DFT results

rhombohedral nickel orthotellurate (Ni$_3$TeO$_6$) [R3] (biaxially strained by -3% in the (0001) plane, cell otherwise fixed) was studied in r2SCAN meta-GGA, where its m$_h$* (harmonic average over directions) equals 3.761 m_e, its highest spin magnetic moment among all atomic sites equals 1.646 μ_B, its strain-induced change in total energy equals 29.41 meV per atom and its direction-averaged in-plane stress σ$_{ip}$ (positive for tension) equals -15.73 GPa. Measurements on unstrained Ni3TeO6 (R3) find an ordered moment of 2.03 μB (for Ni, neutron powder diffraction).
An ultrathin sheet of In$_2$Ga$_4$Se$_3$S$_3$ was studied in r²SCAN+D3(BJ), where its m$_h$* (harmonic average over directions) equals 2.547 m_e.
ZrSiO4 [I41/amd] (+1% biaxial strain in the (100) plane) was studied in DFT (PBE), where its m$_h$* (harmonic average over directions) equals 2.279 m_e.
Within rev-vdW-DF2, orthorhombic silicon disulfide [Ibam] is found to have a m$_h$* (harmonic average over directions) of 1.538 m_e.
Within revPBE, orthorhombic GaB$_2$As$_3$ [Imm2] (biaxially strained by -0.5% in the (001) plane) is found to have a m$_h$* (harmonic average over directions) of 0.203 m_e, a strain-induced change in total energy of 0.536 meV per atom and a direction-averaged in-plane stress σ$_{ip}$ (positive for tension) of -1.009 GPa.
cubic lead titanate (under an applied pressure of 12 GPa) was studied in r2SCAN meta-GGA, where its m$_h$* (harmonic average over directions) equals 0.423 m_e.
Within r²SCAN+D4, GaBN2 [P-4m2] is found to have a m$_h$* (harmonic average over directions) of 0.537 m_e.
Within GFN1-xTB (tight binding), monoclinic W$_4$S$_3$Se$_4$Te [Cm] (remark: doubtful: it relaxed to a cell whose proportions differ from the given one's by over 8%) is found to have a m$_h$* (harmonic average over directions) of 0.760 m_e.
Within DFT (PBE), PbB2SiO6 [R-3] is found to have a m$_h$* (harmonic average over directions) of 1.574 m_e.
Within DFT (PBE), low kalsilite (KAlSiO$_4$) is found to have a m$_h$* (harmonic average over directions) of 2.027 m_e.
orthorhombic In$_2$Ga$_3$P$_4$As [Imm2] (biaxially strained by +0.8% in the (010) plane) was studied in revPBE, where its m$_h$* (harmonic average over directions) equals 0.149 m_e.
Pb2OF2 [Cmmm] was studied in DFT (PBE), where its m$_h$* (harmonic average over directions) equals 0.705 m_e.
rhombohedral sodium indate (NaInO$_2$) [R$\bar{3}$m] (ε_[11$\bar{2}$0] = -1%, uniaxial) was studied in DFT (PBEsol) (remark: doubtful), where its m$_h$* (harmonic average over directions) equals 1.499 m_e.
orthorhombic Mg$_5$ZnO$_6$ [Cmmm] was studied in DFT (PBEsol), where its m$_h$* (harmonic average over directions) equals 0.823 m_e.
Within r2SCAN meta-GGA, rhombohedral LaScB$_2$S$_6$ [R$\bar{3}$] is found to have a m$_h$* (harmonic average over directions) of 0.721 m_e.
cubic NaBaZrTaO$_6$ [F$\bar{4}$3m] was studied in r2SCAN meta-GGA (remark: doubtful), where its m$_h$* (harmonic average over directions) equals 1.453 m_e.
Within DFT-LDA, orthorhombic PZT 50/50 (Pb$_2$ZrTiO$_6$) [Pmm2] (biaxially strained by +4.5% in the (001) plane, cell otherwise fixed) (remark: doubtful: the cells may differ in a second way, such as a distortion that only some of them made, so their differences needn't come from the stated change) is found to have a m$_h$* (harmonic average over directions) of 0.617 m_e.
Within DFT (PBE), trigonal lanthanum lutetium oxide (LaLuO$_3$) [P3m1] is found to have a m$_h$* (harmonic average over directions) of 1.140 m_e.
rhombohedral Sr$_3$MgPtO$_6$ [R$\bar{3}$c] (ε_[1$\bar{1}$00] = -0.8%, uniaxial) was studied in revPBE (remark: doubtful: the differences between the cells may be largely numerical noise or rounding), where its m$_h$* (harmonic average over directions) equals 1.747 m_e.
Within r2SCAN meta-GGA, cubic LiAlCo$_4$Se$_8$ [F$\bar{4}$3m] is found to have a m$_h$* (harmonic average over directions) of 0.758 m_e, a Hill-averaged shear modulus G$_H$ of 41.46 GPa, an aggregate Young's modulus Y (VRH) of 106.4 GPa, an elastic tensor component C$_{11}$ of 121.9 GPa and an elastic tensor component C$_{12}$ of 62.12 GPa.
Within DFT-LDA, tetragonal ZnSnO$_2$ [P4mm] (remark: doubtful) is found to have a m$_h$* (harmonic average over directions) of 1.175 m_e.
Within DFT (PBE), monoclinic HfSiN$_2$O [Cc] (remark: doubtful) is found to have a m$_h$* (harmonic average over directions) of 1.931 m_e.
Within vdW-DF-C09, trigonal MgZn$_3$O$_4$ [P3m1] (biaxially strained by -2.25% in the (10$\bar{1}$0) plane) is found to have a m$_h$* (harmonic average over directions) of 0.834 m_e.
Within PBE+D3(BJ), rhombohedral LiAgCl$_2$ [R$\bar{3}$m] is found to have a m$_h$* (harmonic average over directions) of 1.031 m_e.